Computed values

compound & symmetry & case & method & remark & result & expt. \\
\hline
tetragonal Cs$_2$SeI$_4$ & I4/mmm & - & r²SCAN & - & unit cell dimension a 8.456 Å; c-axis length 10.35 Å; density 3.827 g/cc; mean nearest-neighbour distance 3.155 Å; shortest bond length from Se to its first coordination sphere 2.835 Å; maximum distance from Se to its first-shell neighbors 2.835 Å & - \\
Ca2NiP & Amm2 & - & SevenNet-0 (machine-learned potential) & - & V/N 21.5 Å^3/atom & - \\
rhombohedral Pt-Ag compound Pt$_2$Ag$_3$ & R$\bar{3}$m & - & r²SCAN & - & E$_f$ -0.07 eV atom⁻¹ & - \\
YScCu2Ga2 & P-3m1 & - & HSEsol & - & density of states within about 0.2 eV of the Fermi energy 0.313 states/eV per atom; G$_{VRH}$ 67.72 GPa; Young's modulus (Voigt–Reuss–Hill average) 164.8 GPa; elastic stiffness c11 224.2 GPa; elastic stiffness c12 62.56 GPa; elastic stiffness c13 37.32 GPa & - \\
tetragonal Zn$_2$GeTe$_4$ & I$\bar{4}$2m & - & MACE-MPA-0+D3(BJ) (machine-learned potential) & - & V/N 29.7 Å^3/atom & - \\
monoclinic InGa$_3$As$_3$N & Pm & - & r²SCAN & - & unit cell dimension a 6.339 Å; cell parameter along the b axis 3.892 Å; c-axis length 6.707 Å; density 5.647 g/cc; mean nearest-neighbour distance 2.229 Å; conventional unit-cell parameter β 90.28 ° & - \\
MgZnInSn & P3m1 & - & HSE & - & lowest optical-branch frequency at the BZ center (negative for an imaginary mode) 69.71 1/cm & - \\
tetragonal beryllium zinc telluride (BeZnTe$_2$) & I$\bar{4}$2d & - & GGA-PBEsol & - & K$_0$ 55 GPa & - \\
rock-salt AgCl & Fm-3m & - & r²SCAN & - & V/N 21.3 Å^3/atom & volume 21.33 Å³/atom (diffraction) \\
rhombohedral LuAgSeTe & R$\bar{3}$m & - & rMS-RPBEl & - & V/N 26.4 Å^3/atom & - \\
Ba2SrTl2AsP3 & Cm & - & HSE & doubtful & calculated minimum vertical band gap 0.543 eV & - \\
orthorhombic Rh-Ni compound Rh$_2$Ni$_3$ & Immm & -1.5% equibiaxial strain in (100), other strain components zero & r²SCAN & - & lowest optical-branch frequency at the BZ center (negative for an imaginary mode) 111.0 1/cm & - \\
TiRhBi & F-43m & - & WC & - & hole effective mass (harmonic mean over directions) 0.607 m₀ & - \\
Zn2HfTiN4 & P2/m & - & N12 & - & V/N 10.2 Å^3/atom & - \\
tetragonal Ta-Rh-Ni-Mn compound TaRhNiMn & I$\bar{4}$m2 & - & LDA & - & density of states within about 0.4 eV of the Fermi energy 0.902 states/eV per atom; largest single-site spin moment (m$_{max}$) 1.974 Bohr magnetons & - \\
rhombohedral Ga$_4$NP$_2$As & R3m & - & LDA & - & V/N 18.1 Å^3/atom & - \\
tetragonal Mg-Ag-Cu compound MgAgCu$_2$ & P4/mmm & - & SCAN & - & V/N 14.1 Å^3/atom & - \\
rhombohedral cadmium lanthanum lead oxide (CdLa$_2$PbO$_6$) & R3 & - & MACE-MPA-0 (machine-learned potential) & - & K$_0$ 92 GPa & - \\
rhombohedral ordered Ba$_{0.25}$Ca$_{0.75}$Ge$_2$ & R32 & under uniaxial strain of -1.5% in the [0001] direction & r²SCAN & - & lowest optical-branch frequency at the BZ center (negative for an imaginary mode) -44.86 1/cm & - \\
monoclinic ordered SrLuCuSe$_{0.5}$S$_{2.5}$ & Cm & - & GGA-PBEsol & - & E$_f$ -1.71 eV atom⁻¹ & - \\
HfS2 & R-3m & - & DD-r2SCANH & - & calculated bandgap 2.06 eV & HfS2 (CdI2-type layered hexagonal, P-3m1): band gap 2.01 eV (single crystal, 300 K, optical absorption) \\
monoclinic ordered In$_{0.25}$Ga$_{0.5}$Al$_{0.25}$Sb$_{0.5}$As$_{0.5}$ & Cm & under uniaxial strain of -3% in the [001] direction & r²SCAN & - & calculated minimum vertical band gap 0.500 eV & - \\
trigonal potassium hafnium nitride (KHf$_2$N$_3$) & P$\bar{3}$m1 & - & r²SCAN & - & m$_e$* 0.55 m₀ & - \\
B2 CoFe & Pm-3m & -1.2% biaxial strain in the (110) plane & GGA-PBEsol & - & density of states within about 0.2 eV of the Fermi energy 0.801 states/eV per atom; ⟨v$_F$⟩ 3.657 10⁵ m/s; near-E$_F$ spin polarization -60.53 %; largest single-site spin moment (m$_{max}$) 2.757 Bohr magnetons; energy relative to the unstrained structure 4.722 meV/atom; average in-plane stress (tensile positive) -5.746 GPa & unstrained CoFe (Pm-3m): ordered moment 2.8 μB (for Fe, ordered alloy, approximate, neutron diffraction and magnetization) \\